## rhombohedral Ni2Al5 (R-3m), Ge(Al) (site 2 of 3), 1 of 20 replaced
DFT-PBEsol results
unit-cell edge length a: 2.820 Å
c: 42.54 Å
relative change in mean atomic volume: 0.262 %

## SiO2 (P21), Sb substituting for Si (site 2 of 2), 1 in 12
DFT-PBEsol results
unit-cell edge length a: 5.027 Å
b: 8.501 Å
c: 5.059 Å
avg. dopant–NN distance (4 neighbors): 1.976 Å
relative change in mean atomic volume: 2.212 %

## monoclinic HfWO5 (Pm)
DFT-PBEsol results
unit-cell edge length a: 3.880 Å
b: 3.783 Å
c: 6.550 Å
density ρ: 7.727 g/cm^3
average distance from each atom to its closest neighbor: 1.889 Å
average distance between W and its 6 nearest neighbours: 1.917 Å

## orthorhombic ordered Cd0.25Hg0.5Zn0.25Te (Pmm2), As(Te) (next to 2 Hg and 2 Zn), 12.5% As substitution
DFT-PBE results
unit-cell edge length a: 4.512 Å
b: 9.110 Å
c: 6.530 Å
avg. dopant–NN distance (4 neighbors): 2.546 Å
relative change in mean atomic volume: -3.462 %

## C (R-3m), P substituting for C, under +0.5% of biaxial strain in the (111) plane, 6.25% P
DFT-PBEsol results
unit-cell edge length a: 2.528 Å
c: 6.421 Å
avg. dopant–NN distance (4 neighbors): 1.679 Å
relative change in mean atomic volume: 4.469 %

## monoclinic Li2CuO2 (C2/m), Ag(Cu), 1 of 5 replaced
DFT-PBEsol results
unit-cell edge length a: 4.712 Å
b: 9.237 Å
c: 2.949 Å
avg. dopant–NN distance (4 neighbors): 2.121 Å
relative change in mean atomic volume: 2.920 %

## orthorhombic ordered In0.5Ga0.25Al0.25Sb (Pmm2), Pb(In), 1 of 8 replaced
DFT-PBEsol results
unit-cell edge length a: 4.502 Å
b: 8.956 Å
c: 6.371 Å
avg. dopant–NN distance (4 neighbors): 2.928 Å
relative change in mean atomic volume: 1.518 %

## tetragonal TiTaNb2C4 (P4mm)
DFT-r2SCAN results
unit-cell edge length a: 3.147 Å
c: 8.860 Å

## monoclinic NbWSi4 (P2_1/m)
DFT-PBEsol results
unit-cell edge length a: 4.598 Å
b: 4.569 Å
c: 7.932 Å
density ρ: 7.754 g/cm^3
average distance from each atom to its closest neighbor: 2.629 Å
conventional unit-cell parameter β: 90.50 degrees

## trigonal ordered Al0.5Ga0.5Sb (P3m1)
DFT-PBEsol results
unit-cell edge length a: 4.324 Å
c: 7.124 Å
density ρ: 4.899 g/cm^3
average distance from each atom to its closest neighbor: 2.652 Å
average distance between Al and its 4 nearest neighbours: 2.659 Å

## tetragonal GeCS4 (I-4), Sb(Ge), 1 of 5 replaced
DFT-r2SCAN results
unit-cell edge length a: 5.447 Å
c: 8.250 Å
avg. dopant–NN distance (4 neighbors): 2.547 Å
relative change in mean atomic volume: 3.220 %

## monoclinic CoPtGeSi (Pm)
DFT-PBE results
unit-cell edge length a: 5.368 Å
b: 3.530 Å
c: 6.060 Å
conventional unit-cell parameter β: 90.64 degrees

## GeO2, thin film exposing the (001) face, around 7 Å in thickness
DFT-PBE results
unit-cell edge length a: 6.344 Å
b: 6.344 Å
average distance from each atom to its closest neighbor: 1.851 Å
thickness between the outermost atoms: 6.189 Å

## β-HgS (F-43m)
DFT-PBEsol results
unit-cell edge length a: 5.889 Å
density ρ: 7.567 g/cm^3
average distance from each atom to its closest neighbor: 2.550 Å
minimum nearest-neighbour distance: 2.550 Å
lab value: a = 5.852 Å (β), density 7730 kg/m³, or 7.73 g/cm³ (β, 298 K)

## orthorhombic K4Sb3 (Cmcm)
DFT-PBE results
unit-cell edge length a: 5.446 Å
b: 12.51 Å
c: 17.06 Å
density ρ: 2.983 g/cm^3
average distance from each atom to its closest neighbor: 3.303 Å
average distance from Sb to the nearest atom: 2.829 Å

## rhombohedral SnZnTe2 (R3m), In(Zn), 1 of 7 replaced
r²SCAN+D3(BJ) results
unit-cell edge length a: 4.276 Å
c: 25.30 Å
avg. dopant–NN distance (4 neighbors): 2.800 Å
relative change in mean atomic volume: 1.411 %

## rhombohedral ordered In0.2Ga0.2Al0.6As (R3m), Zn(In), 1 of 4 replaced
DFT-PBE results
unit-cell edge length a: 4.087 Å
c: 50.44 Å
avg. dopant–NN distance (4 neighbors): 2.461 Å
relative change in mean atomic volume: -1.467 %

## Fe2Ni2AsP (R-3m)
DFT-PBEsol results
unit-cell edge length a: 3.717 Å
c: 18.26 Å
density ρ: 7.639 g/cm^3
average distance from each atom to its closest neighbor: 2.247 Å
minimum nearest-neighbour distance: 2.219 Å

## MnFe3Pt2Ni2 (Pmmm), Cu substituting for Pt, 1 in 8
DFT-PBEsol results
unit-cell edge length a: 3.546 Å
b: 3.701 Å
c: 7.433 Å
avg. dopant–NN distance (12 neighbors): 2.546 Å
relative change in mean atomic volume: -1.349 %

## In2AsSb (P-4m2), Sn substituting for In (next to 4 As), 6.25% Sn
DFT (LDA) results
unit-cell edge length a: 4.451 Å
c: 12.42 Å
avg. dopant–NN distance (4 neighbors): 2.669 Å
relative change in mean atomic volume: 0.805 %

## hexagonal GaS (P-6m2)
PBE+D3(BJ) results
unit-cell edge length a: 3.588 Å
c: 15.34 Å
density ρ: 3.951 g/cm^3
average distance from each atom to its closest neighbor: 2.340 Å
mean spacing of neighbouring layers: 7.672 Å
lab value: GaS (P63/mmc): density 3.86 g/cm³ (298 K)

## cubic Li2AuGe (F-43m)
DFT-r2SCAN results
unit-cell edge length a: 6.171 Å
lab value: a = 6.17 Å (diffraction)

## rhombohedral Al2NP (R3m)
DFT-PBE results
unit-cell edge length a: 3.480 Å
c: 17.50 Å

## TiTaAl6 (P4/mmm)
DFT-r2SCAN results
unit-cell edge length a: 3.823 Å
c: 8.554 Å

## rock-salt LaAs (Fm-3m)
DFT-PBE results
unit-cell edge length a: 6.194 Å
density ρ: 5.975 g/cm^3
average distance from each atom to its closest neighbor: 3.097 Å
minimum nearest-neighbour distance: 3.097 Å
lab value: a = 6.13 Å (NaCl type (B1))

## PdSbSe (P213)
DFT-PBEsol results
unit-cell edge length a: 6.312 Å
lab value: a = 6.318 Å (diffraction)

## monoclinic AgPt3Au2 (C2), Li(Pt) (site 2 of 3), 8.33% Li substitution
DFT-r2SCAN results
unit-cell edge length a: 4.920 Å
b: 8.560 Å
c: 4.874 Å
avg. dopant–NN distance (12 neighbors): 2.813 Å
relative change in mean atomic volume: -0.638 %

## gray As (R-3m)
DFT-PBEsol results
unit-cell edge length a: 3.789 Å
c: 10.08 Å
lab value: a = 3.76, c = 10.555 Å (powder, 298 K)

## α-BeBr2, Cl(Br), 1 of 20 replaced
PBE+D3(BJ) results
unit-cell edge length a: 5.503 Å
b: 10.43 Å
c: 5.500 Å
avg. dopant–NN distance (2 neighbors): 2.034 Å
relative change in mean atomic volume: -0.728 %

## monoclinic SnMgO2 (P2_1/m), Ga(Sn), 1 of 8 replaced
DFT-PBEsol results
unit-cell edge length a: 4.969 Å
b: 3.502 Å
c: 7.459 Å
avg. dopant–NN distance (4 neighbors): 1.999 Å
relative change in mean atomic volume: -0.988 %

## tetragonal BaZrO3 (I4/mcm)
DFT-PBE results
unit-cell edge length a: 5.990 Å
c: 8.472 Å

## monoclinic ordered Hf0.5Zr0.5O2 (Pc)
DFT (LDA) results
unit-cell edge length a: 5.069 Å
b: 5.163 Å
c: 5.224 Å